## PdPtSe2 [P42/m]
r2SCAN results
volume: 19.9 Å³ per atom

## TaFe$_{2}$Ge [Fm$\bar{3}$m]
r2SCAN results
density: 11.64 g/cm³
energy above competing phases: 108 meV/atom
cohesive energy: 5.40 eV/atom
states at Fermi level: 0.26 per eV per atom

## CoLaSi [P2$_{1}$3]
r2SCAN results
volume: 19.8 Å³ per atom

## Tl2Ce4O11 [P21/c]
HSE06 results
calculated band gap: 3.04 eV

## Cu$_{3}$PO$_{4}$ [P$\bar{3}$m1]
HSE06 results
calculated band gap: 1.88 eV

## NbZr$_{6}$GdO$_{16}$ [P1]
r2SCAN results
shear modulus: 75 GPa
Young's modulus: 199 GPa

## ordered Bi$_{2}$Se$_{1.5}$S$_{1.5}$ [Pmc2$_{1}$]
r²SCAN+rVV10 results
calculated band gap: 1.38 eV

## BiPtRh$_{2}$Mg$_{2}$ (001) surface [P4/nmm]
r2SCAN results
adsorption energy of whole H2S in r2SCAN: -0.13 eV

## ordered Mg$_{0.25}$Hg$_{0.75}$Se (210) surface [P$\bar{4}$3m]
r²SCAN+rVV10 results
surface energy: 0.37 J/m²

## Ge10Se17F6 [C2], (001) surface
r²SCAN+rVV10 results
semilocal ionisation energy: 7.40 eV
semilocal electron affinity: 5.89 eV

## FeMnGe (11$\bar{2}$1) surface [P$\bar{6}$2m]
r2SCAN results
surface energy: 1.38 J/m²

## Sn$_{2}$Cd$_{2}$Sb$_{3}$P [C2]
r²SCAN+rVV10 results
density: 5.60 g/cm³
energy above competing phases: 17 meV/atom
cohesive energy: 2.75 eV/atom

## zinc-blende InAs [F$\bar{4}$3m]
HSE06 results
calculated band gap: 0.43 eV
experiment: band gap = 0.35 eV (zincblende, 300 K)

## MgBa$_{3}$Si$_{2}$O$_{8}$ [P$\bar{3}$m1]
PBE0 results
net moment: 0.00 μB per atom

## VTaO$_{4}$ [I4$_{1}$md]
r²SCAN+rVV10 results
density: 7.47 g/cm³
energy above competing phases: -35 meV/atom
cohesive energy: 7.10 eV/atom

## BeSb$_{2}$O$_{6}$ [P4$_{2}$/mnm]
HSE06 results
volume: 10.2 Å³ per atom

## Si$_{9}$O$_{4}$N$_{6}$ [P2$_{1}$]
r2SCAN results
shear modulus: 86 GPa
Young's modulus: 210 GPa

## WAlScO$_{6}$ [P$\bar{3}$1c]
r2SCAN results
energy of formation: -3.01 eV per atom

## Bi$_{6}$SeO$_{12}$ [R$\bar{3}$]
G0W0 from r²SCAN (with r²SCAN's spin-orbit coupling added) results
calculated least direct gap by G0W0 with spin-orbit coupling: 3.37 eV
calculated excess of the least direct gap over the band gap by G0W0 with spin-orbit coupling: 0.20 eV

## BaSrCuH5 [Ama2]
r²SCAN+rVV10 results
volume: 14.9 Å³ per atom

## AlOF [Pnma], (110) surface
r2SCAN results
surface energy: 1.28 J/m²

## Pt$_{3}$Re (0001) surface [R$\bar{3}$m], sites: 2
RPA, on RPBE's structures results
adsorption energy of CO in the RPA: -1.07 eV

## BiSrO$_{3}$ [P2$_{1}$/c]
r2SCAN results
energy of formation: -2.00 eV per atom

## K3GdSc2O6 [C2/m]
r²SCAN+U ΔSCF, scaled to measurement results
estimated energy of Ce³⁺'s lowest 4f-5d absorption: 2.06 eV

## U$_{7}$ThMn$_{2}$N$_{16}$ [Amm2], neutral nitrogen monovacancy, N-rich
r2SCAN results
defect formation energy: 0.54 eV

## Al$_{3}$MgCs$_{4}$Si$_{4}$ [P$\bar{4}$2m]
r2SCAN results
energy of formation: -0.10 eV per atom

## fluorite-type BaF$_{2}$
HSE06 results
calculated least direct gap: 8.88 eV
experiment: smallest direct gap = 11.0 eV (far-UV reflectance)

## IrCoBi$_{2}$Se$_{2}$ [P2$_{1}$2$_{1}$2$_{1}$]
r²SCAN+rVV10 results
density: 11.20 g/cm³
energy above competing phases: 51 meV/atom
cohesive energy: 4.08 eV/atom

## Bi$_{3}$Sb$_{2}$Br$_{5}$F$_{10}$ [C2/m]
r²SCAN+rVV10 results
energy of formation: -1.96 eV per atom

## Ba2FeTaO6 [P4/mmm], (102) surface
r²SCAN+U results
surface energy: 1.17 J/m²

## LiYMo6Se8 [P1]
HSE06 results
calculated least direct gap: 1.68 eV
calculated band gap with spin-orbit coupling: 1.52 eV

## ZrYAs$_{2}$ [R$\bar{3}$m]
PBEsol results
shear modulus: 62 GPa
Young's modulus: 155 GPa